Computed values

RbNaLiP (#160) by r2SCAN → computed smallest direct gap 0.407 eV
Li4CaAs2 (#166) by r2SCANh → computed band gap 1.80 eV
Ga5Al3Sb8 (#160) by PBEsol → computed band gap 0.30 eV
sphalerite-type cadmium(II) telluride, -2% isotropic strain within the (111) plane by vdW-DF2 → energy relative to the unstrained cell 5.936 meV/atom, mean in-plane stress, positive in tension -1.151 GPa
CoNi3Cu2Sn2 (Fmmm), at 3 GPa by WC → computed band gap 0.00 eV
Ca2SnSe3 (P-3m1) by WC → mean electron mass 0.22 electron masses
LaGa2 (I41/amd) by BEEF-vdW → lowest optical phonon at the zone centre (negative if imaginary) -54.34 cm⁻¹
Cs2SCl6 (Fm-3m) by r2SCAN → mean electron mass 0.69 electron masses
RbKMg2As2 (#99) by HLE17 → mean electron mass 0.20 electron masses
NbTiZnIn (#99) by HSE06 → bulk modulus 128 GPa
Hf4InC2As (#187) by PBEsol → density of states within about 0.2 eV of the Fermi level 0.405 states/eV per atom, shear modulus (Hill average) 97.49 GPa, Young's modulus (Hill average) 241.3 GPa, elastic constant C11 273.4 GPa, elastic constant C12 83.87 GPa, elastic constant C13 98.22 GPa
L12 Pt3Ag, +1.6% [001] uniaxial strain by PBEsol → volume 15.3 Å³ per atom [experimental value: unstrained Pt3Ag (Pm-3m): volume = 14.83 Å³/atom (diffraction)]
CoNi5 (#189) by SevenNet-0 (machine-learned potential) → lowest optical phonon at the zone centre (negative if imaginary) 139.2 cm⁻¹
Mg2ZnO3 (P-3m1) by PBEsol → computed smallest direct gap 3.128 eV
Ba3SrN4Cl2 (#1) by PBEsol → computed band gap 0.00 eV
Ti2Ru3P2 (#160) by PET-OMat-S (machine-learned potential) → lowest optical phonon at the zone centre (negative if imaginary) 129.2 cm⁻¹
Cu2ZnHfS4 (I-42m) by PBEsol → bulk modulus 85 GPa
TiPt2 (#63) by EAM (force field) → shear modulus (Hill average) 43.74 GPa, Young's modulus (Hill average) 122.6 GPa, Poisson's ratio (Hill average) 0.402, longitudinal speed of sound in a polycrystal 4.165 km/s, transverse speed of sound in a polycrystal 1.688 km/s, elastic Debye temperature 226.8 K
chalcostibite copper antimony disulphide, -0.8% [010] uniaxial strain by HSE06 → volume 21.0 Å³ per atom [experimental value: unstrained CuSbS2 (Pnma): volume = 20.69 Å³/atom (diffraction)]
CaNi2Si (#59) by PBEsol → elastic Debye temperature 360.2 K
CsPb2F5 (#139), -1.6% [100] uniaxial strain by PBEsol → lowest optical phonon at the zone centre (negative if imaginary) 47.12 cm⁻¹, mean electronic relative permittivity 3.359, long-wavelength refractive index (mean over directions) 1.833
BaZn2 (#191) by PBEsol → energy of formation -0.15 eV per atom
infinite-layer SrCuO2 (P4/mmm) by r2SCAN → energy of formation -1.93 eV per atom
ZnGePSb (#9) by HSE06 → volume 24.0 Å³ per atom
wurtzite indium monophosphide, -0.75% [1-100] uniaxial strain by WC → energy relative to the unstrained cell 0.419 meV/atom, uniaxial stress, positive in tension -0.660 GPa
Sc5C (#166) by HSE06 → computed band gap 0.00 eV
Cd3HgSSe3 (#6) by HISS → mean electron mass 0.12 electron masses
SrSnF6 (#149) by PBEsol → energy of formation -3.07 eV per atom
CdGaPSe (#160) by WC → mean electron mass 0.05 electron masses
YHfSb (#129) by r2SCAN → lattice constant a 4.286 Å, lattice constant c 8.176 Å, density 8.607 g/cm³, mean distance to the nearest neighbour 3.059 Å
Ge (P43212), +2.25% shear strain between [110] and [001] by PBEsol (remark: without LO-TO splitting) → top optical phonon 283 cm⁻¹ [experimental value: unstrained Ge (diamond cubic, Fd-3m): highest zone-centre phonon = 300.5 cm⁻¹ (300 K, micro-Raman spectroscopy)]
Rh2CuSi (#123) by rSCAN → density of states within about 0.2 eV of the Fermi level 0.383 states/eV per atom, mean Fermi velocity 4.941 10⁵ m/s